{"formula": "ordered Ba2Sb0.5P0.5", "sg": "No. 123", "xc": "DFT-LDA", "theoretical band gap [eV]": 0.00}
{"formula": "CaZnBi", "sg": "I4/mmm", "xc": "r2SCAN meta-GGA", "volume [Å³/atom]": 26.0}
{"formula": "GaAl4N2As3", "sg": "No. 119", "xc": "r2SCAN meta-GGA", "remark": "without LO-TO splitting", "highest zone-center phonon frequency [cm-1]": 567}
{"formula": "ScTi3", "sg": "P63/mmc", "xc": "r²SCAN+SOC", "volume [Å³/atom]": 18.8}
{"formula": "SnSi4O9", "sg": "C2", "xc": "r2SCAN meta-GGA", "volume [Å³/atom]": 11.2}
{"formula": "CdZn3Se3Te", "sg": "No. 160", "xc": "SevenNet-l3i5 (machine-learned potential)", "volume [Å³/atom]": 26.6}
{"formula": "Cu2InGaSe2Te2", "sg": "C2", "xc": "r²SCAN+rVV10", "theoretical band gap [eV]": 0.35}
{"formula": "Li3NbO4", "sg": "No. 139", "case": "(110) biaxial strain, ε = +1.5%", "xc": "vdW-DF2", "volume [Å³/atom]": 9.9, "observed": "unstrained Li3NbO4 (C2/m): volume = 9.48 Å³/atom (300 K, diffraction)"}